DFT results

DFT (r2SCAN) gives the (11-20) surface of KYS2 in R-3m (8.1 Å film) an IP of 4.92 eV. PBE+D4 gives a sheet of β-GaS in P63/mmc (2 layers) a conduction band minimum below the vacuum level of 3.96 eV. PET-OMAD-S (machine-learned potential) predicts that the (10-11) surface of CaZn2As2 in P-3m1 (9.7 Å film) has a surface energy γ of 0.83 J m-2. PW91 gives the point defect V_Ga⁰ (site 2 of 2) in trigonal As6 Ga5 In1 in P31m (supercell of 36 atoms) a calculated widest gap in the density of states around E_F of 0.245 eV and a calculated ε(lowest unoccupied) − ε(highest occupied) of 0.000 eV. PET-OMat-S (machine-learned potential) gives Mo substituting for W in VWN2 in Pmm2 (1 in 8) an energy of substitution of -0.30 eV. DFT-PBE gives monoclinic ordered In0.25Ga0.5Al0.25P0.5As0.5 in Pm (remark: doubtful) a ⟨ε_∞⟩ of 11.68 and a direction-averaged n(0) of 3.418. vdW-DF-C09 gives an isolated sheet of molybdic oxide-II (number of layers: 2) a conduction band minimum below the vacuum level of 6.38 eV. Measurements on MoO3 (Pnma) find an electron affinity of 6.4 eV. DFT-PBE gives a (010)-oriented surface of orthorhombic Ca1 O5 Ti2 in Pmmn (thickness t = 17.6 Å) an IP of 6.68 eV. DFT-PBEsol gives a (010)-oriented surface of monoclinic Ni2 Pt1 in P21/m (thickness t = 5.3 Å) a work function of 4.55 eV. DFT-PBEsol predicts that orthorhombic C1 Ge2 Si3 in Imm2 (+1.6% biaxial strain in the (001) plane, indexed on the ordered cell) has a near-Fermi-level density of states (DOS, window half-width ≈ 0.4 eV) of 0.093 states/eV per atom. DFT-PBEsol gives a (001)-oriented surface of cubic hafnium(IV) telluride in Fd-3m (thickness t = 11.3 Å) a calculated E_gap of 0.00 eV. DFT-PBE gives an isolated sheet of ordered As2Se1.5S1.5 (remark: doubtful) a conduction band minimum below the vacuum level of 3.69 eV. LDA (VWN) predicts that a (100)-oriented surface of orthorhombic ordered Ga0.5Al0.5 in Aem2 (thickness t = 9.1 Å) (remark: doubtful) has a near-Fermi-level density of states (DOS, window half-width ≈ 0.2 eV) of 0.234 states/eV per atom. DFT-PBE predicts that a (11-20)-oriented surface of rhombohedral C2 Hf1 Si1 in R3m (thickness t = 6.6 Å) has a conduction band minimum below the vacuum level of 2.99 eV. PBEsol+D3(BJ) predicts that a (110)-oriented surface of rock-salt magnesium sulphide in Fm-3m (thickness t = 14.6 Å) has an IP of 4.84 eV. PBE+D3(BJ) gives V substituting for Mo in WMoS4 in R3m (1 in 4) a lattice parameter a of 3.162 Å, a unit cell dimension c of 35.34 Å, a mean dopant-site bond length (CN = 6) of 2.348 Å and a change in average atomic volume of -1.498 %. MACE-MPA-0 (machine-learned potential) gives the point defect Zr_Ti in hexagonal titanium monoaluminide in P-6m2 (1 in every 18 substituted) an energy of substitution of 0.12 eV. DFT-PBE predicts that a (10-10)-oriented surface of hexagonal Ag1 Na2 Sn1 in P63/mmc (thickness t = 4.2 Å) has a work function of 2.88 eV. r2SCAN+rVV10 gives a (100)-oriented surface of orthorhombic As1 In3 P1 Sb1 in Imm2 (thickness t = 8.7 Å) a calculated E_gap of 0.91 eV. PBE0 gives orthorhombic potassium tetrathioantimonate a calculated E_gap of 4.04 eV. DFT-PBEsol predicts that orthorhombic Al1 Ga1 Sc1 in Imma has a formation energy of -0.55 eV per atom. DFT (r2SCAN) gives a (110)-oriented surface of xenotime yttrium orthophosphate (thickness t = 4.9 Å) a mean nearest-neighbour distance of 1.664 Å, a vertical distance between the film's topmost and bottommost nuclei of 4.256 Å and a shortest interatomic distance of 1.525 Å. r2SCAN+D3(BJ) predicts that a (111)-oriented surface of cubic gold in Fm-3m (thickness t = 11.8 Å) has a work function of 5.19 eV. In experiments on it, the work function is 5.31 eV ((111) face). DFT-PBEsol gives a neutral H vacancy in H2NiO2 in P-3m1 (under +0.75% of biaxial strain in the (0001) plane, 45-atom cell, from the pure elements) (remark: doubtful: it includes the strain energy of another functional's geometry) a defect formation enthalpy ΔH_f of 1.30 eV. rev-vdW-DF2 gives CdI2-type iron(II) chloride a near-Fermi-level density of states (DOS, window half-width ≈ 0.2 eV) of 0.807 states/eV per atom, a Fermi velocity averaged over the Fermi surface of 1.470 10⁵ m/s, a spin polarization near the Fermi level of -100 % and a maximum atom-resolved spin moment of 3.498 μ_B. Measurements on FeCl2 (hexagonal, R-3m) find an ordered moment of 4.4 μB (for Fe, neutron diffraction). DFT (r2SCAN) gives the point defect B_P⁰ in rhombohedral B6 N5 P1 in R3 (vs. pure elements, 48 atoms/cell) a defect formation enthalpy ΔH_f of 1.96 eV. DFT-PBE gives a (010)-oriented surface of orthorhombic Mg2 S3 Sn1 in Immm (thickness t = 8.2 Å) (remark: doubtful: it includes the strain energy of another functional's geometry) a surface energy γ of 0.27 J m-2. mBJ predicts that the point defect Li_Mg (site 4 of 5) in orthorhombic Mg5 O6 Zn1 in Amm2 (doped with 10% lithium) has a calculated widest gap in the density of states around E_F of 4.644 eV and a calculated ε(lowest unoccupied) − ε(highest occupied) of 0.000 eV. DFT-PBE gives the point defect Al_Fe in orthorhombic B2 Fe1 V1 in Amm2 (1 in every 7 substituted) a near-Fermi-level density of states (DOS, window half-width ≈ 0.4 eV) of 0.547 states/eV per atom, a spin polarization near the Fermi level of -6.62 %, a net spin magnetisation per cell of 10.85 μ_B and a maximum atom-resolved spin moment of 1.742 μ_B. DFT-PBEsol predicts that C substituting for N (site 2 of 8) in Sn3GeSi2N8 in Pm (6.25% C) (remark: doubtful) has a net spin magnetisation per cell of 0.500 μ_B and a maximum atom-resolved spin moment of 0.210 μ_B. HSE06@PBE gives monoclinic ordered LiGa0.5Al0.5O2 in C2/m a calculated smallest direct gap of 6.461 eV. BLYP gives a (001)-oriented surface of rock-salt yttrium mononitride (thickness t = 12.1 Å) an IP of 2.61 eV.